Calculated properties

As measured, MgSb2O6 (bystromite (tetragonal), P42/mnm) has a formation enthalpy of -1743 kJ/mol, or -2.007 eV/atom (powder, 298.15 K, high-temperature oxide melt solution calorimetry). monoclinic MgSb₂O₆ (C2/m) was studied in r²SCAN, where its E_f equals -1.74 eV per atom.

Within r²SCAN, trigonal NiHf₂N₂ (P-3m1) is found to have an E_f of -1.03 eV per atom.